quartz-type GeO2, neutral germanium vacancy (VGe), 27-atom cell by PBEsol -> mean outward relaxation of the nearest neighbours around the defect -0.209 angstrom, largest atomic shift in the host crystal 0.627 angstrom
TiMoS2Se2 (P-6m2, #187) by r²SCAN -> density of states N(E) averaged over approximately EF ± 0.4 eV 0.347 states/eV per atom
CoNiAl2 (P21, #4), neutral aluminum-on-nickel antisite defect (AlNi), 32-atom cell, from the pure elements by r²SCAN -> formation energy E_f 0.56 eV
Si5GeN8 (Cc, #9) by PBE -> unit-cell edge length a 7.865 angstrom, b-axis lattice constant 13.67 angstrom, lattice parameter c 5.719 angstrom, β angle of the conventional unit cell 90.62 degrees
CdBe4S3Se2 (R3m, #160), (11-20) surface, 5.4 Å film by PBEsol -> surface energy σ 0.48 J/m2
LiAgAu2I8 (P-1), neutral Ag-on-Au antisite (site 1 of 2), 24-atom cell by PBE+D3(BJ) -> mean outward relaxation of the nearest neighbours around the defect 0.047 angstrom, largest atomic shift in the host crystal 0.096 angstrom
In3Ga5As8 (Amm2, #38) by PBEsol (remark: doubtful: it includes the strain energy of another functional's geometry) -> ΔEf -0.25 eV atom⁻¹
Al3InO6 (R3, #146), neutral oxygen vacancy (VO) (4-fold site), 40-atom cell, from the pure elements by RPBE (remark: doubtful: it includes the strain energy of another functional's geometry) -> formation energy E_f 4.03 eV
Pt3TeSe5 (P3m1, #156), antimony on the selenium site (SbSe) (site 3 of 5), 1 in 20 by PET-OMat-S (machine-learned potential) (remark: doubtful: it includes the strain energy of another functional's geometry) -> substitution energy 0.15 eV
Ga2B4GeP5 (Cm), middle pair by MACE-MPA-0 (machine-learned potential) -> E_int of the pair (< 0 for attraction) -0.026 eV
RhAl3 (P4/mmm, #123), (110) surface, 6.0 Å film by WC -> surface energy σ 1.73 J/m2
chalcopyrite AgGaSe2 by PBE -> volume 25.8 Å3/atom; vs observed: volume 24.26 Å³/atom (diffraction)